[r2SCAN] VMoS3 [P21/m, #11]: maximum local magnetic moment = 1.46 μB, magnetization = 0.00 T, energy of the lowest non-ferromagnetic order relative to the ferromagnetic state = -10.1 meV per magnetic atom
[r2SCAN] PaBi [R-3m, #166]: maximum local magnetic moment = 1.33 μB, magnetization = 0.00 T, modulus of the electron spin polarization P(E_F) = 0.0 %, energy of the lowest non-ferromagnetic order relative to the ferromagnetic state = -66 meV per magnetic atom
[r2SCAN] Ca2HgTe [Cmcm, #63]: maximum local magnetic moment = 0.07 μB, magnetization = 0.05 T, modulus of the electron spin polarization P(E_F) = 13 %
[r2SCAN] NbCu4Cd [F-43m]: maximum local magnetic moment = 0.43 μB, magnetization = 0.08 T, modulus of the electron spin polarization P(E_F) = 62 %, energy of the lowest non-ferromagnetic order relative to the ferromagnetic state = 5.8 meV per magnetic atom
[r2SCAN+rVV10] MnGa2Se4 [I-4, #82]: maximum local magnetic moment = 4.27 μB, magnetization = 0.00 T, energy of the lowest non-ferromagnetic order relative to the ferromagnetic state = -9 meV per magnetic atom; vs expt.: ordered moment 4.8 μB (for Mn, neutron powder diffraction at 4.2 and 3 K)
[r2SCAN+rVV10] BaCrS2Br [P4/mmm, #123]: maximum local magnetic moment = 2.89 μB, magnetization = 0.00 T, modulus of the electron spin polarization P(E_F) = 0.0 %, energy of the lowest non-ferromagnetic order relative to the ferromagnetic state = -86 meV per magnetic atom
[r2SCAN] Zr4CoP [P4/mcc, #124] (remark: the magnetic order is undecided): maximum local magnetic moment = 0.28 μB, magnetization = 0.01 T, modulus of the electron spin polarization P(E_F) = 1 %, energy of the lowest non-ferromagnetic order relative to the ferromagnetic state = 2 meV per magnetic atom
[r2SCAN] Cr2S3 [C2/m, #12]: maximum local magnetic moment = 2.80 μB, magnetization = 0.00 T, energy of the lowest non-ferromagnetic order relative to the ferromagnetic state = -20.4 meV per magnetic atom; vs expt.: Cr2S3 (hexagonal): ordered moment 2.1 μB (for Cr, neutron diffraction)
[r2SCAN+rVV10] LuRh3B [Pm-3m] (remark: the magnetic order is undecided): maximum local magnetic moment = 0.14 μB, magnetization = 0.07 T, modulus of the electron spin polarization P(E_F) = 6 %, energy of the lowest non-ferromagnetic order relative to the ferromagnetic state = 2 meV per magnetic atom
[r2SCAN] YbPd2 [Fd-3m, #227] (remark: the magnetic order is undecided): maximum local magnetic moment = 0.24 μB, magnetization = 0.00 T, modulus of the electron spin polarization P(E_F) = 0.0 %, energy of the lowest non-ferromagnetic order relative to the ferromagnetic state = -1 meV per magnetic atom
[r2SCAN] Y2ReOs2Al [C2/m, #12] (remark: the magnetic order is undecided): maximum local magnetic moment = 0.29 μB, magnetization = 0.06 T, modulus of the electron spin polarization P(E_F) = 5 %, energy of the lowest non-ferromagnetic order relative to the ferromagnetic state = 2 meV per magnetic atom
[r2SCAN+rVV10] Y2Co2I [P63/mmc, #194]: maximum local magnetic moment = 1.68 μB, magnetization = 0.00 T, modulus of the electron spin polarization P(E_F) = 0.0 %, energy of the lowest non-ferromagnetic order relative to the ferromagnetic state = -5 meV per magnetic atom
[r2SCAN] SrYbNi2N2 [P-4m2]: maximum local magnetic moment = 0.54 μB, modulus of the electron spin polarization P(E_F) = 55 %
[r2SCAN] CaPaPt2P2 [P-3m1, #164]: maximum local magnetic moment = 0.51 μB, magnetization = 0.09 T, modulus of the electron spin polarization P(E_F) = 21 %, energy of the lowest non-ferromagnetic order relative to the ferromagnetic state = 6 meV per magnetic atom
[r2SCAN+U] Li3Ni5FeO9 [Imm2]: maximum local magnetic moment = 3.95 μB, magnetization = 0.22 T, modulus of the electron spin polarization P(E_F) = 100 %, energy of the lowest non-ferromagnetic order relative to the ferromagnetic state = -21 meV per magnetic atom
[r2SCAN+rVV10] Ti3O5 [C2/m, #12]: maximum local magnetic moment = 0.30 μB, magnetization = 0.10 T, modulus of the electron spin polarization P(E_F) = 51 %, energy of the lowest non-ferromagnetic order relative to the ferromagnetic state = 10.2 meV per magnetic atom